Compound & Space group & Case & Theory & Remark & Result & observed \\
\hline
γ-platinum dibismuthide & - & bismuth-site antimony (SbBi) (site 1 of 3), 1/18 substitution & PBE & - & unit-cell edge length a 6.691 Å; c 6.250 Å; mean distance between the dopant and its 3 nearest neighbours 2.664 Å; lattice volume change on a per-atom basis -0.605 % & - \\
Ga$_{2}$TeSe & #186 & nanosheet, 3 monolayers & r2SCAN+D3(BJ) & - & calculated lowest direct bandgap 1.052 eV & GaTe0.5Se0.5 (alloy, monoclinic, C2/m): band gap = 1.8 eV (nanostructure, photoluminescence) \\
Sc$_{2}$AlN$_{3}$ & #12 & - & MACE-MPA-0 (machine-learned potential) & - & formation energy from the elements -1.62 eV per atom & - \\
wurtzite zinc(II) sulfide & - & sulfur-site bromine (BrS), doped with 5.56% bromine and biaxially strained by -0.5% in the (0001) plane & PBE & doubtful & net spin magnetization integrated over the cell 0.260 Bohr magnetons; maximum local spin moment 0.014 Bohr magnetons & - \\